DFT results

With DFT-r2SCAN, we obtain for brannerite-type MgV2O6 (space group C2/m) a calculated smallest valence-to-conduction band separation at the same k-point of 2.91 eV. Calculations on triclinic NaSi3BO8 (space group P-1) with DFT-HSE06 yield a calculated smallest valence-to-conduction band separation at the same k-point of 7.19 eV. With G0W0@PBE, we obtain for cubic BSb (at the r2SCAN geometry) a calculated smallest valence-to-conduction band separation at the same k-point of 3.18 eV. With rev-vdW-DF2, we obtain for orthorhombic Ba3Tb2P4S16 (space group Pbcn) (remark: 4f levels left out) a calculated smallest valence-to-conduction band separation at the same k-point of 2.24 eV. With r²SCAN+D4, we obtain for beta-CdP2 (space group P43212) a calculated smallest valence-to-conduction band separation at the same k-point of 1.81 eV. In the lab, it shows a band gap of 2.02 eV (single crystal, 293 K). With r²SCAN0, we obtain for pyrite-type MnSe2 (space group Pa-3) a calculated smallest valence-to-conduction band separation at the same k-point of 3.04 eV. With TASK, we obtain for tetragonal HgCl (space group I4/mmm) (geometry: r2SCAN-rVV10) a calculated smallest valence-to-conduction band separation at the same k-point of 3.99 eV. Calculations on rock-salt PbSe (geometry: r2SCAN-rVV10) with DD-r²SCANH yield a calculated smallest valence-to-conduction band separation at the same k-point of 0.80 eV. Experiment gives it a smallest direct gap of 0.29 eV (rocksalt, 300 K, direct). With rev-vdW-DF2, we obtain for orthorhombic MoI2 (space group Cmce) a calculated smallest valence-to-conduction band separation at the same k-point of 1.62 eV. With optB86b-vdW, we obtain for Tm2CdS4 (space group Fd-3m) (remark: 4f levels left out) a calculated smallest valence-to-conduction band separation at the same k-point of 1.11 eV. Measurements on Tm2CdS4 (Fd-3m) find a band gap of 2.4 eV (spinel). Calculations on rhombohedral CdCl2 (space group R-3m) (geometry: r2SCAN-rVV10) with PBE0 yield a calculated smallest valence-to-conduction band separation at the same k-point of 5.85 eV. As measured, CdCl2 (R-3m) has a band gap of 6.4 eV (single crystal, near-normal-incidence reflectance). With G0W0@r²SCAN, we obtain for cubic AlSb (geometry: r2SCAN-rVV10) a calculated smallest valence-to-conduction band separation at the same k-point of 2.60 eV. In the lab, AlSb (F-43m) shows a smallest direct gap of 2.3 eV (zincblende, 0 K, at zone centre).